Calculated properties

orthorhombic perovskite TiBaO₃, +0.5% equibiaxial strain in (001) | GGA-PBE | unit-cell parameter a: 4.002 Å | lattice parameter b: 5.837 Å | unit-cell parameter c: 5.845 Å | volumetric mass density: 5.672 g/cm^3 | mean nearest-neighbour distance: 2.070 Å | shortest O nearest-neighbour distance: 1.849 Å; vs experiment: TiBaO3 (Amm2): a = 3.99, b = 5.669, c = 5.682 Å (diffraction, on the paper's own axes); unstrained TiBaO3 (tetragonal, P4mm): density 6.08 g/cm³ (293 K)
VZr₅N₆ (space group C2/m, no. 12) | GGA-PBEsol | volumetric mass density: 7.184 g/cm^3 | mean nearest-neighbour distance: 2.214 Å | unit-cell parameter a: 10.04 Å | lattice parameter b: 4.514 Å | unit-cell parameter c: 6.353 Å | cell angle beta (conventional cell): 108.4 deg